Simulation summary

According to SevenNet-l3i5 (machine-learned potential), ScGaO₃ [R32, No. 155] (biaxially strained by +1.2% in the (0001) plane) has a volume of 11.2 Å³ per atom.
At the PET-MAD-S 1.6 (machine-learned potential) level, K5AgTe3 [P-62m] shows a volume of 43.8 Å³ per atom.
According to SevenNet-l3i5 (machine-learned potential), LaPd5 [P6/mmm] has a volume of 18.9 Å³ per atom. As measured, LaPd5 (P6/mmm) has a volume of 17.97 Å³/atom (diffraction).
According to PBE+D3(BJ), AlB₅As₆ [Amm2, No. 38] (P = 2 GPa) has a volume of 17.4 Å³ per atom.